Experiment gives Bi0.5Y0.5VO4 (alloy, I41/amd) a band gap of 2.7 eV (diffuse reflectance onset). At the GW (G0W0 from PBEsol) level, tetragonal YBiV2O8 (space group I-4m2) shows a calculated lowest direct bandgap of 4.735 eV.

At the rev-vdW-DF2 level, orthorhombic AlB2Sb3 (space group Cmcm) shows a density ρ of 5.456 g/cc, a mean NN distance of 2.341 angstrom, a lattice constant a of 3.740 angstrom, a b-axis lattice constant of 24.16 angstrom, a c of 5.576 angstrom and a mean first-shell distance at the Sb site of 2.249 angstrom.

At the SCAN level, KGe2Br5 (space group I4/mcm) (remark: doubtful) shows a me* of 0.37 m_e.

According to DFT (PBE), tetragonal Rb3TiF7 (space group P4/mbm) (+1% isotropic strain within the (001) plane) has a calculated band gap of 3.13 eV.

According to HSE06@PBE, monoclinic SnGe2Si3N8 (space group C2) has a calculated band gap of 3.76 eV.

According to r2SCAN meta-GGA, monoclinic NaBiO3 (space group C2/m) (remark: doubtful) has a hole eff. mass (directional harmonic avg.) of 4.581 m_e.

According to PBE+D3(BJ), cubic AgSe (space group F-43m) has a DOS near EF (about ±0.2 eV) of 0.896 states/eV per atom and an average vF of 5.016 10⁵ m/s.

According to DFT (PBEsol), tetragonal ScGaN2 (space group P4/mmm) ([110] axis strained uniaxially by -0.8%) has a cell volume per atom of 10.5 A^3/atom.

According to DFT (PBE), orthorhombic Hf3VCN3 (space group Amm2) (+4.5% shear, axes [010] and [001]) has a DOS near EF (about ±0.2 eV) of 0.365 states/eV per atom, a spin polarization near the Fermi level of 13.35 %, a largest local spin magnetic moment μ_spin of 0.928 Bohr magnetons, a strain energy of 10.83 meV atom⁻¹ and a σ_shear of 6.726 GPa.

According to PBE+D3(BJ), hexagonal GeSiC2 (space group P-6m2) has a wavenumber of the lowest-lying optical phonon at the Brillouin zone centre (negative if imaginary) of 47.79 cm-1 and a mean clamped-ion dielectric constant of 9.175.

According to PBE+D3, cubic InTe (space group Fm-3m) (at 1 GPa) has a DOS near EF (about ±0.2 eV) of 0.471 states/eV per atom.

According to DFT (PBEsol), hexagonal Pd4InBi (space group P-6m2) has a cell volume per atom of 17.2 A^3/atom.

According to PET-OMat-S (machine-learned potential), trigonal CuZnO2 (space group P3m1) (at 12 GPa) has an enthalpy relative to the Cm phase of -11.62 meV atom⁻¹.

According to MACE-MPA-0 (machine-learned potential), hexagonal Na6CS (space group P-6m2) has a second-order elastic constant C44 of 8.91 GPa.

According to DFT (PBEsol), a sheet of GeO (remark: doubtful) has a hole eff. mass (directional harmonic avg.) of 1.762 m_e.

At the CHGNet 0.3.0 (machine-learned potential) level, a sheet of NbWS2Se2 (isotropic in-plane strain of -0.75%) shows a strain energy of 0.823 meV atom⁻¹ and a mean normal membrane stress (tension positive) of -0.444 N/m.

According to SevenNet-l3i5 (machine-learned potential), LaIn2 (space group Imma) has an enthalpy of formation of -0.52 eV atom⁻¹.

At the MACE-MPA-0 (machine-learned potential) level, monoclinic Sn2PbSi5 (space group Cm) shows an enthalpy of formation of 0.21 eV atom⁻¹.

According to r2SCAN meta-GGA, trigonal IrAgCu (space group P3m1) (remark: doubtful: it includes the strain energy of another functional's geometry) has an enthalpy of formation of 0.19 eV atom⁻¹.

At the DFT (PBEsol) level, monoclinic GeSiN2O (space group Cm) shows a lattice constant a of 5.637 angstrom, a b-axis lattice constant of 9.108 angstrom, a c of 4.995 angstrom, a density ρ of 3.748 g/cc and a mean NN distance of 1.712 angstrom.

According to PBE+D3, NaBiS2 (space group R-3m) has a mean clamped-ion dielectric constant of 8.347.

At the PBE+D3(BJ) level, W4S7Te (space group P3m1) (+3% uniaxial strain along [11-20]) shows a cell volume per atom of 18.5 A^3/atom.

In experiments on unstrained KMgSb (P4/nmm), a = 4.812, c = 8.202 Å (diffraction). At the DFT (PBE) level, tetragonal KMgSb (space group P4/nmm) (-1% isotropic strain within the (001) plane) shows a lattice constant a of 4.793 angstrom, a c of 8.406 angstrom, a density ρ of 3.184 g/cc, a mean NN distance of 3.162 angstrom, a shortest K nearest-neighbour distance of 3.616 angstrom and a distance from potassium to the furthest atom in its first coordination sphere of 3.804 angstrom.

According to HSE06@PBE, orthorhombic Sn2CO6 (space group C222) has a calculated lowest direct bandgap of 3.573 eV.

According to DFT (PBE), cubic MgLiSn (space group F-43m) (remark: without LO-TO splitting) has a highest optical phonon frequency at Γ of 372 cm-1.

According to r2SCAN meta-GGA, orthorhombic TiNbSi4 (space group F222) ([001] axis strained uniaxially by +1.5%) has a DOS near EF (about ±0.2 eV) of 0.255 states/eV per atom.

According to PW91, Ba2SrZr3O9 (space group P-3m1) has a calculated lowest direct bandgap of 3.423 eV.

At the DFT-LDA level, trigonal Ga3AlN3P (space group P3m1) shows an enthalpy of formation of -0.62 eV atom⁻¹.

At the vdW-DF-cx level, hexagonal CsNiCl3 (space group P6_3/mmc) ([0001] axis strained uniaxially by +1.2%) shows a net magnetic moment μ of 0.40 Bohr magnetons per atom.

At the rSCAN level, Ge5Si9 (space group R3m) (remark: doubtful: it includes the strain energy of another functional's geometry) shows an enthalpy of formation of 0.02 eV atom⁻¹.

According to MACE-MPA-0 (machine-learned potential), monoclinic InAl2Sb3 (space group Cm) has a cell volume per atom of 31.8 A^3/atom.

In the lab, Si (Ia-3) shows a density of 2.559 g/cm³ (Si-III (gamma), cubic, metastable, after pressure release) and a = 6.64 Å (dense form, cubic). According to DFT (PBE), cubic Si (space group Ia-3) has a density ρ of 2.524 g/cc, a mean NN distance of 2.334 angstrom, a lattice constant a of 6.662 angstrom and a minimum distance from Si to any other atom of 2.334 angstrom.